Simulation summary

Compound  Space group  Case  measured  Theory  Remark  Result
rorisite (CaFCl)  P4/nmm  -  -  SevenNet-l3i5 (machine-learned potential)  -  elastic stiffness coefficient c44 27.20 GPa; Poisson's ratio (Hill) 0.290; longitudinal sound velocity vl (polycrystalline) 5.003 km/s; transverse wave speed cT in a polycrystalline solid 2.723 km/s; θD^el 346.5 K
ordered Sc0.8In0.2N  No. 166  -  -  SevenNet-l3i5+D3(BJ) (machine-learned potential)  -  elastic stiffness coefficient c44 111.3 GPa; Poisson's ratio (Hill) 0.246; longitudinal sound velocity vl (polycrystalline) 8.288 km/s; transverse wave speed cT in a polycrystalline solid 4.812 km/s; θD^el 704.1 K
Ti2CoAl  P4/mmm  -  -  PET-OMat-S (machine-learned potential)  -  elastic stiffness coefficient c44 54.75 GPa; Poisson's ratio (Hill) 0.356; longitudinal sound velocity vl (polycrystalline) 5.903 km/s; transverse wave speed cT in a polycrystalline solid 2.789 km/s; θD^el 381.1 K
Mn3Co3Ni4  No. 99  -  -  MEAM (force field)  -  elastic stiffness coefficient c44 83.17 GPa
Sn3SSeTe  No. 156  fixed Pb3SSeTe cell  -  SevenNet-l3i5 (machine-learned potential)  -  elastic stiffness coefficient c44 2.11 GPa; Poisson's ratio (Hill) 0.382
fluorite-type PtGa2  No. 225  -  -  PBE  -  elastic stiffness coefficient c44 27.42 GPa; Poisson's ratio (Hill) 0.407; longitudinal sound velocity vl (polycrystalline) 3.720 km/s; transverse wave speed cT in a polycrystalline solid 1.473 km/s; θD^el 189.4 K
ordered Hf0.5Ti0.5N  No. 187  -  -  PET-MAD-S 1.6 (machine-learned potential)  -  elastic stiffness coefficient c44 154.8 GPa; Poisson's ratio (Hill) 0.182; longitudinal sound velocity vl (polycrystalline) 6.960 km/s; transverse wave speed cT in a polycrystalline solid 4.340 km/s; θD^el 649.9 K
B2 ruthenium monoaluminide  -  fixed RuGa cell  unstrained RuAl (Pm-3m): Poisson's ratio 0.28 (polycrystal, experimental column of Table 8)  PBEsol  -  elastic stiffness coefficient c44 130.7 GPa; Poisson's ratio (Hill) 0.274; longitudinal sound velocity vl (polycrystalline) 6.680 km/s; transverse wave speed cT in a polycrystalline solid 3.728 km/s; θD^el 520.6 K
YSc2N3  No. 123  -  -  PET-MAD-S 1.6 (machine-learned potential)  -  elastic stiffness coefficient c44 145.3 GPa; Poisson's ratio (Hill) 0.169; longitudinal sound velocity vl (polycrystalline) 8.574 km/s; transverse wave speed cT in a polycrystalline solid 5.411 km/s; θD^el 763.2 K
Ca2SrPBi  No. 123  -  -  MACE-MPA-0 (machine-learned potential)  -  elastic stiffness coefficient c44 0.59 GPa; Poisson's ratio (Hill) 0.380; longitudinal sound velocity vl (polycrystalline) 3.088 km/s; transverse wave speed cT in a polycrystalline solid 1.361 km/s; θD^el 143.6 K
InGa7Se8  P3m1  -  -  MACE-MPA-0+D3(BJ) (machine-learned potential)  -  elastic stiffness coefficient c44 12.27 GPa
cubic tantalum(IV) carbide  -  -  C44 190 GPa (B1, single crystal, neutron data), Poisson's ratio 0.24 (face centered cubic), Debye temperature 573 K (from elastic constants, per gram-atom basis, average or preferred value)  WC  -  elastic stiffness coefficient c44 179.6 GPa; Poisson's ratio (Hill) 0.231; longitudinal sound velocity vl (polycrystalline) 6.625 km/s; transverse wave speed cT in a polycrystalline solid 3.919 km/s; θD^el 581.0 K
HfZr4C2N3  No. 166  -  -  PET-OMat-S (machine-learned potential)  -  elastic stiffness coefficient c44 157.9 GPa; Poisson's ratio (Hill) 0.236; longitudinal sound velocity vl (polycrystalline) 7.249 km/s; transverse wave speed cT in a polycrystalline solid 4.263 km/s; θD^el 607.2 K
nickel disilicide  No. 225  -  -  revPBE  -  elastic stiffness coefficient c44 67.96 GPa
rock-salt vanadium(III) nitride  -  fixed VC cell  VN (Fm-3m): Poisson's ratio 0.256 (film, VRH average of measured elastic constants); VN (cubic, Fm-3m): C44 138 GPa (epitaxial single-crystal film on MgO(001), 1.2 um thick, SAW velocity directional variation); unstrained VN (B1, Fm-3m): Debye temperature 420 K (calorimetric, computed per mole of metal atoms only, low-temperature specific heat)  PBE  -  elastic stiffness coefficient c44 122.5 GPa; maximum local spin moment 0.001 μB; Poisson's ratio (Hill) 0.278; longitudinal sound velocity vl (polycrystalline) 8.926 km/s; transverse wave speed cT in a polycrystalline solid 4.952 km/s; θD^el 790.7 K
gold  -  -  C44 45.4 GPa (single crystal, 0 K), Poisson's ratio 0.42 (fcc, as drawn), longitudinal speed of sound 3240 m/s, or 3.24 km/s (293 K, hard-drawn), transverse speed of sound 1.2 km/s (polycrystal, 295 K), Debye temperature 164 K (calorimetric)  LAK  -  elastic stiffness coefficient c44 16.40 GPa; Poisson's ratio (Hill) 0.443; longitudinal sound velocity vl (polycrystalline) 2.619 km/s; transverse wave speed cT in a polycrystalline solid 0.838 km/s; θD^el 106.0 K
Cd5SeTe4  R3m  -  -  PET-OMAD-S (machine-learned potential)  -  elastic stiffness coefficient c44 11.94 GPa; Poisson's ratio (Hill) 0.350; longitudinal sound velocity vl (polycrystalline) 3.210 km/s; transverse wave speed cT in a polycrystalline solid 1.542 km/s; θD^el 161.0 K
HgCd2Te3  No. 156  -  -  PBE+D3  -  elastic stiffness coefficient c44 8.77 GPa; Poisson's ratio (Hill) 0.370; longitudinal sound velocity vl (polycrystalline) 2.857 km/s; transverse wave speed cT in a polycrystalline solid 1.299 km/s; θD^el 132.5 K
TaVFe2  No. 123  -  -  PET-OMat-S (machine-learned potential)  -  elastic stiffness coefficient c44 71.30 GPa; Poisson's ratio (Hill) 0.342; longitudinal sound velocity vl (polycrystalline) 5.308 km/s; transverse wave speed cT in a polycrystalline solid 2.603 km/s; θD^el 370.9 K
RbBiO2  No. 166  -  -  MACE-MPA-0 (machine-learned potential)  -  elastic stiffness coefficient c44 29.24 GPa; Poisson's ratio (Hill) 0.274; longitudinal sound velocity vl (polycrystalline) 3.967 km/s; transverse wave speed cT in a polycrystalline solid 2.215 km/s; θD^el 273.6 K
FeCo2Pd4  No. 166  -  -  EAM (force field)  -  elastic stiffness coefficient c44 52.21 GPa
WZ aluminium arsenide  -  -  AlAs (F-43m): longitudinal speed of sound 5.7 km/s (approximate, derived from GaAs/AlAs superlattice line frequencies with elastic model, along growth axis, Raman folded acoustic phonons); AlAs (cubic, F-43m): Debye temperature 417 K (300 K); AlAs (sphalerite, F-43m): microindentation hardness 500 kgf/mm²; AlAs (zincblende, F-43m): Poisson's ratio 0.26  PET-OMAD-S (machine-learned potential)  -  elastic stiffness coefficient c44 29.52 GPa; Poisson's ratio (Hill) 0.285; empirically estimated Vickers hardness 5.333 GPa; longitudinal sound velocity vl (polycrystalline) 5.636 km/s; transverse wave speed cT in a polycrystalline solid 3.091 km/s; θD^el 361.4 K
delta-niobium(III) nitride  -  -  C44 117 GPa (295 K, neutron scattering), Poisson's ratio 0.26 (sound velocity), Debye temperature 363 K (calorimetric, heat capacity); NbN (hexagonal epsilon-NbN, P63/mmc): longitudinal speed of sound 8.77 km/s (ceramic, 300 K, ultrasonic interferometry), transverse speed of sound 4.91 km/s (ceramic, 300 K, ultrasonic interferometry)  PBEsol  -  elastic stiffness coefficient c44 79.94 GPa; Poisson's ratio (Hill) 0.321; longitudinal sound velocity vl (polycrystalline) 7.828 km/s; transverse wave speed cT in a polycrystalline solid 4.023 km/s; θD^el 612.7 K
AuCu3-type LaTl3  -  -  -  PBE  -  elastic stiffness coefficient c44 23.49 GPa; Poisson's ratio (Hill) 0.307; longitudinal sound velocity vl (polycrystalline) 2.577 km/s; transverse wave speed cT in a polycrystalline solid 1.361 km/s; θD^el 146.8 K
Sr6CN2Se  No. 123  -  -  SevenNet-0 (machine-learned potential)  -  elastic stiffness coefficient c44 20.29 GPa
Li2Be2CTe  No. 99  -  -  PET-OMat-S (machine-learned potential)  doubtful: it relaxed to a cell whose proportions differ from the given one's by over 8%  elastic stiffness coefficient c44 11.93 GPa
molybdenum  -  -  C44 110 GPa (bcc), Poisson's ratio 0.293 (bcc), longitudinal speed of sound 6.29 km/s (293 K), transverse speed of sound 3.35 km/s (polycrystal, 295 K), Debye temperature 380 K (bcc, mean value)  r2SCAN  -  elastic stiffness coefficient c44 105.0 GPa; Poisson's ratio (Hill) 0.300; longitudinal sound velocity vl (polycrystalline) 6.574 km/s; transverse wave speed cT in a polycrystalline solid 3.513 km/s; θD^el 467.1 K
MnOsPtGa  No. 160  -  -  PET-OMat-S (machine-learned potential)  -  elastic stiffness coefficient c44 61.37 GPa; Poisson's ratio (Hill) 0.342; longitudinal sound velocity vl (polycrystalline) 4.498 km/s; transverse wave speed cT in a polycrystalline solid 2.203 km/s; θD^el 303.1 K
InGaAlAs3  No. 156  -  -  PET-MAD-S 1.6+D3(BJ) (machine-learned potential)  -  elastic stiffness coefficient c44 29.52 GPa; Poisson's ratio (Hill) 0.276; empirically estimated Vickers hardness 5.061 GPa; longitudinal sound velocity vl (polycrystalline) 4.669 km/s; transverse wave speed cT in a polycrystalline solid 2.598 km/s; θD^el 297.3 K
CsGeI3  R3m  -  -  PET-OMAD-S (machine-learned potential)  -  elastic stiffness coefficient c44 8.37 GPa; Poisson's ratio (Hill) 0.254; longitudinal sound velocity vl (polycrystalline) 2.226 km/s; transverse wave speed cT in a polycrystalline solid 1.278 km/s; θD^el 122.9 K
Co2PF  R-3m  -  -  PET-OMAD-S (machine-learned potential)  -  elastic stiffness coefficient c44 11.07 GPa; Poisson's ratio (Hill) 0.409
In2PBr  No. 160  -  -  PET-OMAD-S+D3(BJ) (machine-learned potential)  -  elastic stiffness coefficient c44 5.97 GPa; Poisson's ratio (Hill) 0.322